Calculated properties

HSE06 predicts that monoclinic Br2CaO (space group Cm) has a calculated lowest direct bandgap of 3.81 eV and a calculated Eg^SOC of 3.40 eV.

r²SCAN+U predicts that tetragonal BiCeCl2O2 (space group P4mm) has a calculated lowest direct bandgap of 0.81 eV and a calculated Eg^SOC of 0.40 eV.

r²SCAN+rVV10 predicts that monoclinic O8W2Zr (space group C2/m) has a calculated lowest direct bandgap of 3.89 eV and a calculated Eg^SOC of 3.75 eV. Experimentally, O8W2Zr (P213) has an optical gap of 4.0 eV (at an unstated temperature). Experimentally, O8W2Zr (P213) has a band gap of 4.0 eV (powder).

r²SCAN+rVV10 gives monoclinic C13H17BCl2N2 (space group Cc) a calculated lowest direct bandgap of 4.10 eV.

HSE06 gives skutterudite IrP3 a calculated lowest direct bandgap of 1.08 eV, a calculated Eg^SOC of 0.79 eV and a calculated spin-orbit-corrected direct band-gap energy of 1.14 eV.

HSE06 gives IrBrF2 (space group C2/m) a calculated lowest direct bandgap of 2.78 eV, a calculated Eg^SOC of 2.70 eV and a calculated spin-orbit-corrected direct band-gap energy of 2.76 eV.

HSE06 predicts that Na2CeTiCl8 (space group P2/m) has a calculated lowest direct bandgap of 3.04 eV.

HSE06 predicts that trigonal IIrKO6 (space group P312) has a calculated lowest direct bandgap of 1.65 eV.

HSE06 gives monoclinic O6ScSr2Zr (space group P21/c) a calculated lowest direct bandgap of 0.11 eV.

HSE06 gives monoclinic Be2Cs2O5Rb4 (space group C2/m) a calculated lowest direct bandgap of 3.79 eV and a calculated Eg^SOC of 3.79 eV.

HSE06 gives triclinic B17H17S2 (space group P-1) a calculated lowest direct bandgap of 3.90 eV and a calculated Eg^SOC of 3.90 eV.

HSE06 gives orthorhombic Ba6SbSe4 (space group Cmcm) a calculated lowest direct bandgap of 0.15 eV.

GW (G0W0 from r²SCAN) predicts that CsAs4F13 (space group I-4) has a calculated lowest direct bandgap of 9.39 eV, a Z_VBM of 0.81, a QP renormalization factor Z_CBM of 0.85, a calculated Eg^SOC of 9.18 eV and a calculated spin-orbit-corrected direct band-gap energy of 9.38 eV.

HSE06 predicts that orthorhombic Ge2Hg3K2Se8 (space group Aea2) has a calculated lowest direct bandgap of 2.12 eV, a calculated Eg^SOC of 1.63 eV and a calculated spin-orbit-corrected direct band-gap energy of 2.10 eV.

HSE06 predicts that trigonal F6Hg3S2Te (space group P-3m1) has a calculated lowest direct bandgap of 2.69 eV, a calculated Eg^SOC of 2.48 eV and a calculated spin-orbit-corrected direct band-gap energy of 2.68 eV.

r²SCAN+rVV10 gives tetragonal I5InRb4 (space group I4) a calculated lowest direct bandgap of 3.10 eV and a calculated Eg^SOC of 3.01 eV.